Computed values

Compound & Symmetry & Case & Functional & Result & measured \\
\hline
RbDyS2 & R-3m, rhombohedral & - & r2SCAN+rVV10 & V/N 27 Å^3/atom & volume = 27.22 Å³/atom (293 K, diffraction) \\
NaVMoO6 & Cm & - & r2SCAN+rVV10 & net magnetization 0.0 Bohr magnetons per atom & - \\
Heusler Au2TiIn & - & - & DFT-PBE & crystallographic density Dx 12.49 g cm⁻³; decomposition energy (negative if stable) 74 meV per atom; atomisation energy per atom 3.72 eV atom⁻¹; DOS at the Fermi level 0.53 per eV per atom & - \\
Th2N2S & P-3m1, trigonal & - & r2SCAN+rVV10 & crystallographic density Dx 9.04 g cm⁻³; decomposition energy (negative if stable) -284 meV per atom; atomisation energy per atom 7.42 eV atom⁻¹ & density = 9.04 g/cm³ (Ce2O2S type, X-ray density, X-ray diffraction) \\
Pu2Tc3Ru3B4 & P6/mmm, hexagonal & - & DFT-PBE & net magnetization 0.7 Bohr magnetons per atom & - \\
Li2Mn3S4 & I-42m, tetragonal & - & DFT-r2SCAN & ΔHf -1.2 eV atom⁻¹ & - \\
NaCuSe & P4/nmm, tetragonal & - & r2SCANh & V/N 19 Å^3/atom & volume = 19.11 Å³/atom (diffraction) \\
In2Si2O7 & C2/m & gap: HSE06, wavelength: 589, thickness: 500 & r2SCAN with independent particles and HSE06's gap, at 589 nm & index of refraction at λ = 589 nm (if hν is below the direct bandgap) 1.76; optical birefringence at λ = 589 nm (provided ħω is below the direct bandgap) 0.069 & - \\
CuMnF4 & I4/mcm, tetragonal & - & DFT-HSE06 & calculated electronic band gap 4.0 eV & - \\
Cs2Cr3S4 & Cm, monoclinic & - & r2SCAN+rVV10 & V/N 26 Å^3/atom & - \\
BiB2AsO6 & Pc, monoclinic & - & DFT-r2SCAN & crystallographic density Dx 4.93 g cm⁻³; decomposition energy (negative if stable) 70 meV per atom; atomisation energy per atom 5.36 eV atom⁻¹ & - \\
RbCN & Imm2 & compare: mixture & PBEsol against the same mixture & formation energy with respect to competing phases (PBEsol) 188 meV per atom & - \\
La2HfO5 & P21/m, monoclinic & - & DFT-PBE & crystallographic density Dx 6.73 g cm⁻³; decomposition energy (negative if stable) 25 meV per atom; atomisation energy per atom 7.28 eV atom⁻¹ & - \\
Tl3BSe3 & P21/m, monoclinic & - & DFT-PBE & crystallographic density Dx 6.60 g cm⁻³; decomposition energy (negative if stable) -5 meV per atom; atomisation energy per atom 3.20 eV atom⁻¹ & - \\
CdIn2Se4 & I-42m, tetragonal & - & r2SCAN+rVV10 & minimum optical phonon frequency at q = 0 55 1/cm; highest zone-centre vibrational frequency including the LO shift 237 1/cm & - \\
tysonite LaF3 & P-3c1, trigonal & - & DFT-r2SCAN & crystallographic density Dx 5.94 g cm⁻³; decomposition energy (negative if stable) -873 meV per atom; atomisation energy per atom 6.15 eV atom⁻¹ & density = 5.9 g/cm³ (hexagonal, 298 K), cohesive energy = 6.13 eV per atom (heats of formation) \\
mattagamite (CoTe2) & - & double counting: fixed, kelvin: 600 & PBEsol+DMFT at 600 K with a fixed double counting & DMFT magnetic-ion character of the band-edge states (lesser of the two edge values, 0 if there is no gap or a broad band defines it) 0.0 % & - \\
Re2OsC & P-6m2, hexagonal & - & DFT-r2SCAN & crystallographic density Dx 19.61 g cm⁻³; decomposition energy (negative if stable) 34 meV per atom; atomisation energy per atom 7.75 eV atom⁻¹; DOS at the Fermi level 0.38 per eV per atom & - \\
Pb2CrO5 & C2/m, monoclinic & - & G0W0 from r2SCAN & calculated minimum direct gap minus fundamental gap from G0W0, excluding exciton binding 0.23 eV & - \\
Gd3Co4Zn2Si6 & I4/mmm, tetragonal & - & DFT-r2SCAN & maximum atomic magnetic moment μ_max 7.12 Bohr magnetons; volume magnetization μ0M 0.44 T; magnitude of the spin polarization at the Fermi level 42 %; energy gain of the FM state over the most stable alternative spin configuration -7 meV per magnetic atom & - \\
Zr2Os3Ir & P63/mmc, hexagonal & - & DFT-PBE & ΔHf -0.5 eV atom⁻¹ & - \\
ScHSe & P-6m2, hexagonal & - & diffusion Monte Carlo on cohesion (with LDA's fixed nodes) & DMC cohesive energy 4.35 eV atom⁻¹ & - \\
Fe5CoB2 & I4/mcm, tetragonal & - & DFT-r2SCAN & ΔHf -0.1 eV atom⁻¹ & - \\
K2Ag2HfS4 & C222, orthorhombic & - & r2SCAN+rVV10 & net magnetization 0.0 Bohr magnetons per atom & - \\
CsHfO2F & P4/mmm, tetragonal & - & DFT-HSE06 & V/N 16 Å^3/atom & - \\
SrCr2O4 & Cmcm, orthorhombic & - & r2SCAN+U & crystallographic density Dx 5.51 g cm⁻³ & - \\
LiYS2 & Cmmm, orthorhombic & - & DFT-HSE06 & ΔHf -2.0 eV atom⁻¹ & - \\
Rh2O3(III) & - & - & DFT-r2SCAN & net magnetization 0.0 Bohr magnetons per atom & - \\
RbNiMoCl6 & P2221, orthorhombic & - & r2SCAN+U+rVV10 & net magnetization 0.0 Bohr magnetons per atom & - \\
LiAlC & F-43m & - & HSE06, on r2SCAN+rVV10's cells & HSE06 band gap change under 1% in-plane tensile strain -94 meV & - \\
AlOF & Pnma, orthorhombic & - & DFT-HSE06 & net magnetization 0.0 Bohr magnetons per atom & - \\
Li2Mn7Bi8 & P-3m1, trigonal & - & r2SCAN+rVV10 & net magnetization 1.6 Bohr magnetons per atom & - \\